orthorhombic BiN2F5 in Immm, -1.5% biaxial strain in the (100) plane / rev-vdW-DF2 / mean atomic volume 17.4 Å³ per atom
In7N2PAs4 in Imm2, at 4.5 GPa / r2SCAN meta-GGA / mean atomic volume 22.5 Å³ per atom
orthorhombic GaSb in Cmcm / r2SCAN meta-GGA (remark: doubtful: it relaxed to a cell whose proportions differ from the given one's by over 8%) / mean atomic volume 25.1 Å³ per atom
monoclinic BaPbAs in P2_1/m / DFT (PBEsol) (remark: doubtful: it relaxed to a cell whose proportions differ from the given one's by over 8%) / mean atomic volume 32.7 Å³ per atom
monoclinic InGaAl8As4P6 in Pm, +1.5% biaxial strain in the (001) plane / HSE06 hybrid DFT / mean atomic volume 22.3 Å³ per atom
GeSnTe2 in P4/mmm / SevenNet-l3i5 (machine-learned potential) / mean atomic volume 30.2 Å³ per atom
triclinic C9H7Sb3 in P-1 / rVV10 / mean atomic volume 13.0 Å³ per atom
rhombohedral W2Nb3C5 in R-3m / r2SCAN meta-GGA / mean atomic volume 10.9 Å³ per atom
CoPdB2 in P21/c / DFT (PBEsol) / mean atomic volume 8.9 Å³ per atom
tetragonal CaInAlSe4 in I-4, +2% biaxial strain in the (100) plane / OFR2 / mean atomic volume 28.5 Å³ per atom
trigonal NiCu in P3m1, at 2 GPa / MACE-MPA-0 (machine-learned potential) / mean atomic volume 11.2 Å³ per atom
Sr2CrNbO6 in Fm-3m, spins alternating (111) planes / r2SCAN meta-GGA / mean atomic volume 12.3 Å³ per atom
tetragonal ErAgTe2 in P-42_1m, at 1 GPa / HSE06 hybrid DFT / mean atomic volume 28.9 Å³ per atom
Al4PAs3 in Amm2 / PET-OMAD-S+D3(BJ) (machine-learned potential) / mean atomic volume 21.6 Å³ per atom
hexagonal BaRh3Zn2 in P6/mmm, -3.6% biaxial strain in the (0001) plane / r2SCAN meta-GGA / mean atomic volume 17.2 Å³ per atom
Nb6MoPd in Pmmm / DFT (PBEsol) / mean atomic volume 16.9 Å³ per atom
Ti2PdAg in Fm-3m / AM05 / mean atomic volume 16.0 Å³ per atom
monoclinic Mn4OsGa in C2/m / PET-OMat-S (machine-learned potential) / mean atomic volume 13.2 Å³ per atom
tetragonal Cr2Mn3Al in P4/mmm, +0.75% biaxial strain in the (100) plane / TM / mean atomic volume 11.3 Å³ per atom
orthorhombic Ta3Mo5 in Imm2, -1% biaxial strain in the (100) plane / EAM (force field) / mean atomic volume 16.2 Å³ per atom
orthorhombic TiSn3O8 in Immm, +1% biaxial strain in the (001) plane / rigid-ion Morse (force field) / mean atomic volume 11.8 Å³ per atom
Ba2RuFeO6 in P4/mmm, P4/mmm order with 67% unlike pairs / DFT (PBEsol) (remark: doubtful) / mean atomic volume 12.3 Å³ per atom
monoclinic Cs4Pb4I3Cl9 in Pm / DFT (PBEsol) / mean atomic volume 35.8 Å³ per atom
cubic SrVO3 in Pm-3m / r2SCAN+rVV10 / mean atomic volume 11.1 Å³ per atom [experimental value: volume 11.35 Å³/atom (diffraction)]
trigonal TaMo2Se2Te4 in P3m1 / r2SCAN+rVV10 / mean atomic volume 25.3 Å³ per atom
tetragonal Pd8CoCuIn6 in I4/mmm / SevenNet-l3i5 (machine-learned potential) / mean atomic volume 17.1 Å³ per atom
triclinic HfPtS4 in P1, at 1.5 GPa / rev-vdW-DF2 / mean atomic volume 19.7 Å³ per atom
trigonal Mo2V2STe7 in P3m1 / rev-vdW-DF2 / mean atomic volume 24.2 Å³ per atom
rhombohedral Ag2TeCl6 in R-3, -1% biaxial strain in the (11-20) plane / rev-vdW-DF2 / mean atomic volume 25.1 Å³ per atom
PbNb6S16 in Amm2, at 4 GPa / DFT (PBEsol) / mean atomic volume 20.7 Å³ per atom
tetragonal MoPt4Ni3 in I4/mmm, at 6 GPa / r2SCAN meta-GGA / mean atomic volume 13.3 Å³ per atom
monoclinic OsHBr2Cl4 in C2/m, -2% biaxial strain in the (100) plane / rev-vdW-DF2 / mean atomic volume 23.4 Å³ per atom